First-principles data

Be2GeO4 in Pna21, orthorhombic by the learned potential PET-MAD, at its own relaxed structure and not DFT's → volume after relaxation with a machine learning potential 9.22 Å³ per atom, ML-potential energy of formation for structures optimised with the same potential -2.452 eV/atom, ΔE_MLIP vs. competing phases (all phases MLIP-relaxed) 51 meV/atom
anatase-type ZrO2 in I41/amd by the learned potential PET-MAD, at its own relaxed structure and not DFT's → volume after relaxation with a machine learning potential 14.37 Å³ per atom, ML-potential energy of formation for structures optimised with the same potential -3.694 eV/atom, ΔE_MLIP vs. competing phases (all phases MLIP-relaxed) 62 meV/atom; vs measured: ZrO2 (P21/c): volume 11.88 Å³/atom (diffraction); ZrO2 (baddeleyite, P21/c): formation enthalpy -258.2 kcal/mol
RuSi2O6 in P-31m by the learned potential PET-MAD, at its own relaxed structure and not DFT's → volume after relaxation with a machine learning potential 14.56 Å³ per atom, ML-potential energy of formation for structures optimised with the same potential -2.254 eV/atom, ΔE_MLIP vs. competing phases (all phases MLIP-relaxed) 152 meV/atom
Ho2Al in I4/mcm, tetragonal by the learned potential PET-OMat, at its own relaxed structure and not DFT's → volume after relaxation with a machine learning potential 27.71 Å³ per atom, ML-potential energy of formation for structures optimised with the same potential -0.200 eV/atom, ΔE_MLIP vs. competing phases (all phases MLIP-relaxed) 101 meV/atom
Ga22Si2O13 in C2/m, monoclinic by the learned potential PET-MAD, at its own relaxed structure and not DFT's → volume after relaxation with a machine learning potential 14.96 Å³ per atom, ML-potential energy of formation for structures optimised with the same potential -1.198 eV/atom, ΔE_MLIP vs. competing phases (all phases MLIP-relaxed) 141 meV/atom
Bi2Zn4Te7 in P3m1, trigonal by the learned potential PET-MAD, at its own relaxed structure and not DFT's → volume after relaxation with a machine learning potential 31.25 Å³ per atom, ML-potential energy of formation for structures optimised with the same potential -0.453 eV/atom, ΔE_MLIP vs. competing phases (all phases MLIP-relaxed) 25 meV/atom
EuNi3N3 in Pmma, orthorhombic by the learned potential PET-OMATPES, at its own relaxed structure and not DFT's → volume after relaxation with a machine learning potential 16.42 Å³ per atom, ML-potential energy of formation for structures optimised with the same potential -0.257 eV/atom, ΔE_MLIP vs. competing phases (all phases MLIP-relaxed) 105 meV/atom
Hf3BN5 in Pbam, orthorhombic by the learned potential PET-MAD, at its own relaxed structure and not DFT's → volume after relaxation with a machine learning potential 11.42 Å³ per atom, ML-potential energy of formation for structures optimised with the same potential -1.726 eV/atom, ΔE_MLIP vs. competing phases (all phases MLIP-relaxed) 59 meV/atom
TiIn in P4/mmm, tetragonal by the learned potential PET-MAD, at its own relaxed structure and not DFT's → volume after relaxation with a machine learning potential 19.04 Å³ per atom, ML-potential energy of formation for structures optimised with the same potential -0.224 eV/atom, ΔE_MLIP vs. competing phases (all phases MLIP-relaxed) -8 meV/atom
Ca3SnO4 in R3m, rhombohedral by the learned potential PET-MAD, at its own relaxed structure and not DFT's → volume after relaxation with a machine learning potential 14.52 Å³ per atom, ML-potential energy of formation for structures optimised with the same potential -2.671 eV/atom, ΔE_MLIP vs. competing phases (all phases MLIP-relaxed) 133 meV/atom
β-AgVO3 in C2/m, monoclinic by the learned potential PET-OMATPES, at its own relaxed structure and not DFT's → volume after relaxation with a machine learning potential 13.48 Å³ per atom, ML-potential energy of formation for structures optimised with the same potential -1.766 eV/atom, ΔE_MLIP vs. competing phases (all phases MLIP-relaxed) 34 meV/atom; vs measured: AgVO3 (C2/c): volume 14.08 Å³/atom (diffraction)
Sr2Zn2SiN4 in P21 by the learned potential PET-MAD, at its own relaxed structure and not DFT's → volume after relaxation with a machine learning potential 14.10 Å³ per atom, ML-potential energy of formation for structures optimised with the same potential -0.783 eV/atom, ΔE_MLIP vs. competing phases (all phases MLIP-relaxed) 84 meV/atom
SrSc2O4 in Pmmn, orthorhombic by the learned potential PET-MAD, at its own relaxed structure and not DFT's → volume after relaxation with a machine learning potential 14.41 Å³ per atom, ML-potential energy of formation for structures optimised with the same potential -3.620 eV/atom, ΔE_MLIP vs. competing phases (all phases MLIP-relaxed) 46 meV/atom
Pd2Si in Pnma, orthorhombic by the learned potential PET-MAD, at its own relaxed structure and not DFT's → volume after relaxation with a machine learning potential 14.22 Å³ per atom, ML-potential energy of formation for structures optimised with the same potential -0.687 eV/atom, ΔE_MLIP vs. competing phases (all phases MLIP-relaxed) -94 meV/atom; vs measured: Pd2Si (P-62m): formation enthalpy -240 kJ/mol (298 K); Pd2Si (P-62m): volume 13.94 Å³/atom (diffraction)
Sr3GaO2 in C2/m, monoclinic by the learned potential PET-OMATPES, at its own relaxed structure and not DFT's → volume after relaxation with a machine learning potential 22.51 Å³ per atom, ML-potential energy of formation for structures optimised with the same potential -2.062 eV/atom, ΔE_MLIP vs. competing phases (all phases MLIP-relaxed) 79 meV/atom
Sr7Sc2O10 in C2/m, monoclinic by the learned potential PET-MAD, at its own relaxed structure and not DFT's → volume after relaxation with a machine learning potential 16.96 Å³ per atom, ML-potential energy of formation for structures optimised with the same potential -3.126 eV/atom, ΔE_MLIP vs. competing phases (all phases MLIP-relaxed) 118 meV/atom
Cu2HfS3 in Cmc21, orthorhombic by the learned potential PET-MAD, at its own relaxed structure and not DFT's → volume after relaxation with a machine learning potential 17.87 Å³ per atom, ML-potential energy of formation for structures optimised with the same potential -1.018 eV/atom, ΔE_MLIP vs. competing phases (all phases MLIP-relaxed) 16 meV/atom
TaPtSn in F-43m, cubic by the learned potential PET-MAD, at its own relaxed structure and not DFT's → volume after relaxation with a machine learning potential 20.28 Å³ per atom, ML-potential energy of formation for structures optimised with the same potential -0.394 eV/atom, ΔE_MLIP vs. competing phases (all phases MLIP-relaxed) 115 meV/atom
Sr3ZrSe5 in I4/mcm, tetragonal by the learned potential PET-MAD, at its own relaxed structure and not DFT's → volume after relaxation with a machine learning potential 29.12 Å³ per atom, ML-potential energy of formation for structures optimised with the same potential -1.958 eV/atom, ΔE_MLIP vs. competing phases (all phases MLIP-relaxed) 165 meV/atom
HP1-SiS2 by the learned potential PET-MAD, at its own relaxed structure and not DFT's → volume after relaxation with a machine learning potential 24.35 Å³ per atom, ML-potential energy of formation for structures optimised with the same potential -0.747 eV/atom, ΔE_MLIP vs. competing phases (all phases MLIP-relaxed) 12 meV/atom; vs measured: SiS2 (I-42d): volume 21.34 Å³/atom (diffraction); SiS2 (Ibam): formation enthalpy -250.6 kJ/mol (298 K)
In2RuSe4 in Imma, orthorhombic by the learned potential PET-MAD, at its own relaxed structure and not DFT's → volume after relaxation with a machine learning potential 24.36 Å³ per atom, ML-potential energy of formation for structures optimised with the same potential -0.531 eV/atom, ΔE_MLIP vs. competing phases (all phases MLIP-relaxed) 90 meV/atom
SrCoSc2S6 in Cm by the learned potential PET-OMATPES, at its own relaxed structure and not DFT's → volume after relaxation with a machine learning potential 19.73 Å³ per atom, ML-potential energy of formation for structures optimised with the same potential -1.669 eV/atom, ΔE_MLIP vs. competing phases (all phases MLIP-relaxed) 75 meV/atom
Cr2Si in I4/mcm, tetragonal by the learned potential PET-OMATPES, at its own relaxed structure and not DFT's → volume after relaxation with a machine learning potential 12.30 Å³ per atom, ML-potential energy of formation for structures optimised with the same potential -0.246 eV/atom, ΔE_MLIP vs. competing phases (all phases MLIP-relaxed) 87 meV/atom
CrSn3P4 in P21, monoclinic by the learned potential PET-OMATPES, at its own relaxed structure and not DFT's → volume after relaxation with a machine learning potential 23.44 Å³ per atom, ML-potential energy of formation for structures optimised with the same potential -0.159 eV/atom, ΔE_MLIP vs. competing phases (all phases MLIP-relaxed) 55 meV/atom